Formula & Space group & Case & Method & Remark & Result & lab value \\
\hline
VHfTa$_2$N$_4$ & #99 & - & r2SCAN & - & density of states within about 0.2 eV of the Fermi energy 0.460 states/eV per atom & - \\
MoWTaAg & #6 & - & LDA & - & calculated energy gap 0.00 eV & - \\
GaAl3PAs3 & Cm & -1% biaxial strain in the (010) plane & r2SCAN & - & a-axis lattice constant 13.06 Å; b-axis lattice constant 4.002 Å; c-axis length 6.819 Å; density 3.848 g/cm³; average distance from each atom to its closest neighbor 2.400 Å; distance from phosphorus to the closest atom in its first coordination shell 2.363 Å & - \\
Mn$_3$TaS$_8$ & #166 & - & rVV10 & - & density of states within about 0.4 eV of the Fermi energy 0.400 states/eV per atom; near-E$_F$ spin polarization -61.08 %; Hill shear modulus 20.15 GPa; VRH Young's modulus 52.00 GPa; C$_{11}$ 129.4 GPa; C$_{12}$ 28.63 GPa & - \\
AlGaSc$_2$N$_4$ & #82 & - & PBEsol & - & CBM effective mass 1.67 m_0 & - \\
Zn$_2$Mg$_2$SSe$_3$ & #156 & - & HSE06 & - & frequency of the lowest Γ-point optical mode (negative values denote imaginary frequencies) 43.38 cm⁻¹ & - \\
Al$_2$AgLiSe$_4$ & #121 & [110], [001] shear strain component = +5.4% & r2SCAN & - & calculated smallest direct gap 2.114 eV & - \\
Ge$_5$Si & #156 & [0001] axis strained by +1.6%, remaining dimensions unchanged & GFN1-xTB (tight binding) & - & energy difference ΔE with respect to the unstrained lattice 2.364 meV atom⁻¹; uniaxial stress (tension positive) 1.939 GPa & - \\
Al$_2$PdPt$_2$Zr$_3$Mg & #38 & - & PET-OMat-S (machine-learned potential) & - & Hill shear modulus 53.26 GPa; VRH Young's modulus 140.5 GPa; isotropic Poisson ratio (VRH) 0.319; aggregate compressional wave velocity V$_P$ 4.841 km/s; polycrystalline transverse sound velocity 2.496 km/s; Debye temperature from elastic constants 315.7 K & - \\
Ge$_2$AlTaO$_6$ & #25 & - & PBEsol & - & enthalpy of formation -2.12 eV/atom & - \\
Cs2LuAgBr6 & Fm-3m & - & r2SCAN & - & frequency of the lowest Γ-point optical mode (negative values denote imaginary frequencies) 11.69 cm⁻¹ & - \\
ScGaN2 & Pmmn & - & revPBE0+SOC & - & calculated smallest direct gap 3.475 eV & - \\
Al$_5$Ag & #189 & - & WC & - & density of states within about 0.2 eV of the Fermi energy 0.408 states/eV per atom & - \\
Li3UO4 & I4/mmm & +3% uniaxial strain along [100], other dimensions held & r2SCAN & doubtful; without LO-TO splitting & maximum zone-center phonon frequency (no LO-TO splitting) 607 cm⁻¹ & - \\
Zn$_2$Mg$_2$BeTe$_5$ & #160 & - & r2SCAN & without LO-TO splitting & maximum zone-center phonon frequency (no LO-TO splitting) 467 cm⁻¹ & - \\
LaRuCoAs2 & I-4m2 & - & MACE-MPA-0 (machine-learned potential) & - & mean atomic volume 18.6 Å³/atom & - \\
Ni$_3$Cr & #221 & with the lattice vectors of CrIr$_3$ & PBEsol & - & total magnetic moment per atom 0.56 Bohr magnetons per atom & - \\
W$_3$NbTi$_2$N$_6$ & #146 & - & HSE06 & - & calculated energy gap 0.00 eV & - \\
La$_2$CaGeN & #123 & - & HSE06 & - & mean atomic volume 24.3 Å³/atom & - \\
Hg$_3$CdTe$_4$ & #38 & [001], [100] shear strain component = +5.4% & SG4 & - & energy difference ΔE with respect to the unstrained lattice 6.004 meV atom⁻¹; shear stress 1.056 GPa & - \\
PbSrF$_6$ & #225 & - & HSE06 & - & density 3.779 g/cm³; average distance from each atom to its closest neighbor 2.107 Å; a-axis lattice constant 8.956 Å; avg. NN distance at the Pb site (6 neighbors) 2.063 Å & - \\
SnIn$_2$CaO$_6$ & #146 & external pressure of 9 GPa & HSE06 & - & calculated smallest direct gap 3.805 eV & - \\
MnP-type NiSi & - & uniaxial strain ε = +1% along [100] & HSE06 & - & mean atomic volume 11.8 Å³/atom & unstrained NiSi (Pnma): volume 12.09 Å³/atom (diffraction) \\
orthorhombic MgSiN$_2$ & - & - & HSE06 & - & calculated energy gap 5.53 eV & band gap 5.6 eV (X-ray emission and absorption) \\